Q: What does PBEsol give for AlGa3O6 (space group R3)?
A: The density ρ is 5.848 g cm⁻³, the mean nearest-neighbour (NN) spacing is 1.908 Å, the a-axis length is 4.948 Å, the length of lattice vector c is 13.34 Å and the mean Ga-site bond distance (CN = 6) is 2.005 Å.

Q: What does r²SCAN give for CdVO₃ (space group Cmcm, #63)?
A: The density ρ is 4.307 g cm⁻³, the mean nearest-neighbour (NN) spacing is 1.867 Å, the a-axis length is 5.535 Å, the lattice parameter b is 11.09 Å, the length of lattice vector c is 5.311 Å and the mean Cd-site bond distance (CN = 5) is 2.256 Å.

Q: What does PBE+D3(BJ) give for AuGaS₂ (space group P4/nmm, #129)?
A: The density ρ is 7.823 g cm⁻³, the mean nearest-neighbour (NN) spacing is 2.512 Å, the a-axis length is 3.642 Å, the length of lattice vector c is 10.59 Å and the mean S-site bond distance (CN = 6) is 2.602 Å.

Task: estimate the PBE result for CdBeSeTe (space group P3m1).
Answer: density ρ 5.222 g cm⁻³, mean nearest-neighbour (NN) spacing 2.468 Å, a-axis length 4.147 Å, length of lattice vector c 14.01 Å and mean Be-site bond distance (CN = 4) 2.460 Å

Task: estimate the PBE result for CuZn₂O₃ (space group P3m1, #156).
Answer: density ρ 5.510 g cm⁻³, mean nearest-neighbour (NN) spacing 1.980 Å, a-axis length 3.252 Å, length of lattice vector c 7.974 Å and mean Cu-site bond distance (CN = 4) 1.988 Å

Q: What does PBEsol give for rhombohedral antimony?
A: The density ρ is 6.779 g cm⁻³, the mean nearest-neighbour (NN) spacing is 2.925 Å, the a-axis length is 4.321 Å, the length of lattice vector c is 11.06 Å and the mean Sb-site bond distance (CN = 6) is 3.113 Å.
In the lab, Sb (R-3m) shows a density of 6.69 g/cm³ (300 K) and a = 4.31, c = 11.279 Å (powder, 298 K).

Q: What does PBE give for LiHg (space group P-6m2)?
A: The density ρ is 8.368 g cm⁻³, the mean nearest-neighbour (NN) spacing is 2.854 Å, the a-axis length is 3.377 Å, the length of lattice vector c is 4.169 Å and the mean Hg-site bond distance (CN = 12) is 3.116 Å.

Task: estimate the r²SCAN result for Ca₂HfSnO₆ (space group C2/m, #12).
Answer: density ρ 6.192 g cm⁻³, mean nearest-neighbour (NN) spacing 2.110 Å, a-axis length 9.714 Å, lattice parameter b 5.683 Å, length of lattice vector c 5.624 Å and lattice parameter β (conventional cell) 125.1 °

Q: What does PBE+D3(BJ) give for Sb₁₀S₃ (space group R-3m, #166)?
A: The density ρ is 6.215 g cm⁻³, the mean nearest-neighbour (NN) spacing is 2.852 Å, the a-axis length is 4.186 Å, the length of lattice vector c is 69.40 Å and the average distance from the S site to its first coordination shell is 2.816 Å.

Task: estimate the r²SCAN result for Ge₂C (space group P3m1, #156).
Answer: density ρ 5.747 g cm⁻³, mean nearest-neighbour (NN) spacing 2.057 Å, a-axis length 3.463 Å, length of lattice vector c 8.751 Å and mean C-site bond distance (CN = 4) 2.065 Å

Q: What does PBE give for cobalt(III) fluoride (space group R-3c, #167)?
A: The density ρ is 4.060 g cm⁻³.
Experiment gives it a density of 3.88 g/cm³ (hexagonal).

Q: What does r²SCAN give for Ta₂Cr₂TiC₅ (space group I4/mmm, #139)?
A: The density ρ is 9.198 g cm⁻³, the mean nearest-neighbour (NN) spacing is 2.099 Å, the a-axis length is 3.087 Å, the length of lattice vector c is 21.74 Å and the mean Cr-site bond distance (CN = 6) is 2.170 Å.

Task: estimate the PBE result for ScH2Cl (space group P6/mmm).
Answer: density ρ 2.508 g cm⁻³, mean nearest-neighbour (NN) spacing 2.164 Å, a-axis length 3.567 Å, length of lattice vector c 4.951 Å and mean Sc-site bond distance (CN = 6) 2.060 Å

Q: What does PBE give for HfZrNb₂O₈ (space group C222, #21)?
A: The density ρ is 5.803 g cm⁻³, the mean nearest-neighbour (NN) spacing is 2.059 Å, the a-axis length is 5.676 Å, the lattice parameter b is 10.37 Å, the length of lattice vector c is 5.677 Å and the mean Nb-site bond distance (CN = 6) is 2.062 Å.

Q: What does r²SCAN give for Cs₂TaNbO₆ (space group Fm-3m, #225)?
A: The density ρ is 7.549 g cm⁻³, the mean nearest-neighbour (NN) spacing is 2.229 Å, the a-axis length is 8.239 Å and the mean Cs-site bond distance (CN = 12) is 2.913 Å.

Q: What does PBE give for phenacite-type germanium(IV) nitride?
A: The density ρ is 5.118 g cm⁻³, the mean nearest-neighbour (NN) spacing is 1.852 Å, the a-axis length is 8.122 Å, the length of lattice vector c is 3.111 Å and the mean Ge-site bond distance (CN = 4) is 1.855 Å.
When it is measured, a = 8.028, c = 3.077 Å (β). When Ge3N4 (phase not stated) is measured, the density is 5.2 g/cm³.

Q: What does PBE give for Ga2AlP3 (space group P3m1)?
A: The density ρ is 3.442 g cm⁻³, the mean nearest-neighbour (NN) spacing is 2.382 Å, the a-axis length is 3.893 Å, the length of lattice vector c is 9.533 Å and the mean P-site bond distance (CN = 4) is 2.384 Å.

Q: What does r²SCAN give for SnHgSe₂ (space group R-3m, #166)?
A: The density ρ is 7.861 g cm⁻³, the mean nearest-neighbour (NN) spacing is 2.929 Å, the a-axis length is 4.164 Å, the length of lattice vector c is 20.14 Å and the mean Hg-site bond distance (CN = 6) is 2.938 Å.

Q: What does r²SCAN give for Sr₄Al₂PN (space group Amm2, #38)?
A: The density ρ is 3.177 g cm⁻³, the mean nearest-neighbour (NN) spacing is 2.762 Å, the a-axis length is 5.249 Å, the lattice parameter b is 4.007 Å, the length of lattice vector c is 22.34 Å and the mean Al-site bond distance (CN = 2) is 2.885 Å.

Q: What does PBEsol give for SbAlPAs (space group Pmm2)?
A: The density ρ is 4.963 g cm⁻³, the mean nearest-neighbour (NN) spacing is 2.554 Å, the a-axis length is 3.915 Å, the lattice parameter b is 5.286 Å, the length of lattice vector c is 4.117 Å and the mean Sb-site bond distance (CN = 4) is 2.669 Å.

Q: What does PBE give for ScHf2TaO8 (space group I-4)?
A: The density ρ is 8.809 g cm⁻³ and the a-axis length is 5.064 Å.

Q: What does PBE+D3(BJ) give for SnSiSSe3 (space group P3m1)?
A: The density ρ is 5.142 g cm⁻³, the mean nearest-neighbour (NN) spacing is 2.560 Å, the a-axis length is 3.599 Å, the length of lattice vector c is 11.97 Å and the mean Si-site bond distance (CN = 6) is 2.464 Å.

Q: What does PBE+D3(BJ) give for Al4TeSeS2 (space group P3m1)?
A: The density ρ is 3.232 g cm⁻³, the mean nearest-neighbour (NN) spacing is 2.438 Å, the a-axis length is 3.723 Å, the length of lattice vector c is 16.20 Å and the mean Al-site bond distance (CN = 4) is 2.472 Å.

Task: estimate the r²SCAN+D3(BJ) result for tantalum ditelluride (space group Pnma, #62).
Answer: density ρ 9.081 g cm⁻³, mean nearest-neighbour (NN) spacing 2.786 Å, a-axis length 6.678 Å, lattice parameter b 3.554 Å, length of lattice vector c 13.44 Å and mean Ta-site bond distance (CN = 8) 2.872 Å
Experiment gives TaTe2 (monoclinic, C2/m) a density of 9.4 g/cm³ (298 K).

Q: What does PBEsol give for InLiS (space group P4/mmm)?
A: The density ρ is 4.027 g cm⁻³, the mean nearest-neighbour (NN) spacing is 2.513 Å, the a-axis length is 3.494 Å, the length of lattice vector c is 5.197 Å and the mean S-site bond distance (CN = 6) is 2.513 Å.

Task: estimate the r²SCAN+D3(BJ) result for titanium(IV) sulfide (space group P6₃mc, #186).
Answer: density ρ 3.201 g cm⁻³, mean nearest-neighbour (NN) spacing 2.415 Å, a-axis length 3.404 Å, length of lattice vector c 11.58 Å and mean Ti-site bond distance (CN = 6) 2.416 Å
Experimentally, TiS2 (P-3m1) has a density of 3.22 g/cm³ (293 K).

Task: estimate the PBE result for gallium-II (space group I-43d, #220) (-1.5% axial strain in the [110] direction).
Answer: density ρ 6.116 g cm⁻³, mean nearest-neighbour (NN) spacing 2.832 Å, minimum first-shell coordination distance d_min of Ga 2.827 Å, distance from gallium to the furthest atom in its first coordination sphere 2.882 Å and average lateral strain 0.753 %
As measured, unstrained Ga (Cmce) has a density of 5.93 g/cm³ (293 K).

Q: What does PBEsol give for Pt4AuCuSn2 (space group Amm2)?
A: The density ρ is 16.44 g cm⁻³, the mean nearest-neighbour (NN) spacing is 2.748 Å, the a-axis length is 4.677 Å, the lattice parameter b is 5.679 Å, the length of lattice vector c is 9.719 Å and the mean Pt-site bond distance (CN = 12) is 2.842 Å.

Task: estimate the PBE result for L21 ScPd₂In.
Answer: density ρ 8.653 g cm⁻³, mean nearest-neighbour (NN) spacing 2.853 Å, a-axis length 6.589 Å and mean Pd-site bond distance (CN = 8) 2.853 Å

Q: What does PBEsol give for hcp yttrium (space group P6₃/mmc, #194)?
A: The density ρ is 4.715 g cm⁻³, the mean nearest-neighbour (NN) spacing is 3.483 Å, the a-axis length is 3.595 Å, the length of lattice vector c is 5.593 Å and the mean Y-site bond distance (CN = 12) is 3.539 Å.
Measurements on it find a density of 4469 kg/m³ (293 K) and a = 3.648, c = 5.732 Å (α, 298 K).

Task: estimate the PBEsol result for PtCuAl₄ (space group P4/mmm, #123).
Answer: density ρ 6.084 g cm⁻³, mean nearest-neighbour (NN) spacing 2.523 Å, a-axis length 4.195 Å, length of lattice vector c 5.685 Å and mean Pt-site bond distance (CN = 10) 2.609 Å

Q: What does PBE give for TaNbB2 (space group R-3m)?
A: The density ρ is 10.05 g cm⁻³, the mean nearest-neighbour (NN) spacing is 2.302 Å, the a-axis length is 3.256 Å, the length of lattice vector c is 15.94 Å and the mean Nb-site bond distance (CN = 6) is 2.302 Å.